Computed values

formula; space group; system; functional; remark; result; observed
ScAlTiO5; Pnma; -; r²SCAN; -; incompressibility 180 GPa; -
vacancy-ordered double perovskite Cs2PtI6; -; -; HSE; -; calculated band-gap energy 1.15 eV; optical gap = 1.3 eV (powder, UV-vis-NIR with integrating sphere)
Mg2TiN2F2; R-3m; -; HSE06+D3; -; "absolute Raman efficiency of the dominant line above 50 cm⁻¹ at the HSE06 level 501.2 10⁻⁹ per cm and steradian; total Raman scattering efficiency above 50 cm⁻¹ (HSE06, LO modes excluded) 1405.9 10⁻⁹ per cm and steradian; HSE06 area fraction of the strongest peak in the Raman spectrum 36 %; highest Γ-point phonon frequency without LO–TO splitting (HSE06) 754 cm-1"; -
Cd2GaAsS2; Cmc21; -; r2SCAN+rVV10; -; "density 4.99 g/cm3; signed distance to the hull of all other phases (positive above) 14 meV atom⁻¹; cohesion energy 3.14 eV atom⁻¹"; -
Re2IrAl2; I4/mmm; (105)-oriented surface; GGA-PBEsol; -; surface energy 2.69 J/m2; -
Tl3TaS2; P-6m2; -; r2SCAN+rVV10; -; mean atomic volume 24.0 Å³/atom; -
Li3MgUO4N; Cm; -; HSE; -; calculated direct band gap 3.28 eV; -
FeAu2AlO4; C2/m; -; r2SCAN+U; -; E_form -1.62 eV atom⁻¹; -
CuAu3Ga2Al2Te8; P2; -; r2SCAN+rVV10; -; "a-axis lattice thermal conductivity at room temperature (r2SCAN, phonon BTE) 0.27 W m-1 K-1; lattice thermal conductivity along the b axis at room temperature (BTE, r2SCAN) 0.92 W m-1 K-1; lattice thermal conductivity along the c axis at room temperature (BTE, r2SCAN) 0.81 W m-1 K-1; cutoff MFP giving half of the total lattice thermal conductivity at room temperature by the BTE with the r2SCAN meta-GGA 12.6 nm; lattice contribution to the thermal conductivity at room temperature (directional average, single isotope per element, r2SCAN + BTE) 0.67 W m-1 K-1; 4-phonon to total scattering rate ratio for heat-carrying modes (phonon BTE, r2SCAN, 300 K) 24.1 %"; -
GdCuO2; I41/amd; -; r²SCAN; -; total magnetic moment per atom 0.00 Bohr magnetons per atom; -
NaMoO2; P-1; temperature: 300; derived from AMSET without the carriers' screening of phonons (r2SCAN's bands fitted to HSE06's, with spin-orbit coupling), and from the phonons' Boltzmann equation (r2SCAN); -; peak n-type ZT at 900 K with the lattice thermal conductivity scaled from 300 K 0.25; -
KTiAs; P4/nmm; -; r2SCAN+rVV10; the magnetic order is undecided; "max. atomic moment 1.34 Bohr magnetons; magnetic polarization J 0.30 T; spin polarization ratio at the Fermi energy (absolute value) 22 %; magnetic energy difference ΔE = E_other − EFM (lowest-energy other order) 0.0 meV per magnetic atom"; -